According to r2SCAN+D3(BJ), BiSbTe3 (space group Cm) (remark: doubtful: it includes the strain energy of another functional's geometry) has an enthalpy of formation of -0.1 eV atom⁻¹.
According to PBE, LaInSb (space group I41md) (at 1.5 GPa) has an average DOS within approximately ±0.2 eV of the Fermi level of 0.409 states/eV per atom.
At the HSE06@PBE level, a sheet of Sb2S3 shows an ionisation energy of 5.7 eV.
At the PET-OMAD-S (machine-learned potential) level, Al4P3As (space group R3m) shows a compression modulus of 79 GPa.
At the PBE+D3(BJ) level, ZnMgCl4 (space group P2/m) (on the lattice of MgCdCl4) shows an average distance from each atom to its closest neighbor of 2.523 Å and an average distance from the Zn site to its 6 nearest neighbors of 2.520 Å.
According to PBEsol, Mn3AlC (space group Pm-3m) (at 2.5 GPa) has a magnetic moment per atom of 0.8 μB per atom. Experimentally, Mn3AlC (Pm-3m) at ambient pressure has a saturation moment per atom of 0.756 μB.
According to SevenNet-0 (machine-learned potential), Bi4NO4I (space group C2/m) (remark: without LO-TO splitting) has a highest Γ-point phonon frequency of 476 cm⁻¹.
At the PBE level, TiO2 (space group P42/nmc) (remark: without LO-TO splitting) shows a highest Γ-point phonon frequency of 633 cm⁻¹. In experiments on TiO2 (rutile, P42/mnm), the highest zone-centre phonon is 826 cm⁻¹ (B2g, highest Raman-active mode).
According to PBEsol, Co2HfTiSi2 (space group P21/m) (on the lattice of TiVCo2Si2) has an average DOS within approximately ±0.4 eV of the Fermi level of 0.700 states/eV per atom.
According to MACE-MPA-0 (machine-learned potential), GeSnSSe (space group P4/mmm) has a compression modulus of 59 GPa.
At the PBEsol level, Sc5C3N (space group P63mc) (at 3 GPa) shows a volume of 15 A^3/atom.
According to PBE, MnNbAs2 (space group P-3m1) (+2% biaxial strain in the (0001) plane, other dimensions held) (remark: doubtful: it relaxed to a cell whose proportions differ from the given one's by over 8%) has a theoretical band gap of 0.0 eV.
According to PBE, GaScB2N4 (space group P-42m) (-0.8% uniaxial strain along [110]) has a reciprocal of the direction-averaged inverse hole effective mass of 1.241 m_0.
According to r2SCAN, TiSi2O6 (space group C222) (-2.4% uniaxial strain along [010]) has an E_strained − E_unstrained of 2.399 meV/atom and a uniaxial normal stress (compression negative) of -1.928 GPa.
At the optB88-vdW level, Ga2CaH2 (space group P-3m1) (remark: doubtful: it includes the strain energy of another functional's geometry) shows an enthalpy of formation of -0.4 eV atom⁻¹.
According to PBEsol, Cd3Se2Te (space group Cmc21) has a volume of 30 A^3/atom.
According to PBE, Ge2Bi2Te5 (space group Cm) has an enthalpy of formation of -0.1 eV atom⁻¹. Experiment gives Ge2Bi2Te5 (P-3m1) a formation enthalpy of -210 kJ/mol (powder, 298 K, EMF of concentration cells).
At the PBEsol level, BiCuF4 (space group Cmmm) shows a largest single-site spin moment (m_max) of 0.078 μ_B.
According to PET-OMAD-S (machine-learned potential), SnSi5 (space group P3m1) (on the lattice of GeSi5) has a compression modulus of 106 GPa.
According to r2SCAN, HfMgO3 (space group R3m) has a compression modulus of 133 GPa.
At the PBE level, Si6CGe5 (space group P3m1) (+0.8% biaxial strain in the (0001) plane) shows a volume of 20 A^3/atom.
According to GW (G0W0 from PBEsol), Sn3HfO8 (space group I-42m) has a theoretical minimum direct band gap of 3.179 eV.
According to SevenNet-l3i5 (machine-learned potential), Bi4AsO4Br (space group C2/m) (-3% biaxial strain in the (001) plane, other dimensions held) has an E_strained − E_unstrained of 13.49 meV/atom and an average in-plane normal stress (+ tensile, − compressive) of -3.801 GPa.
At the PBE+U level, InCuOTe (space group Pmm2) shows an average DOS within approximately ±0.2 eV of the Fermi level of 0.278 states/eV per atom and a Fermi velocity averaged over the Fermi surface of 4.616 10⁵ m/s.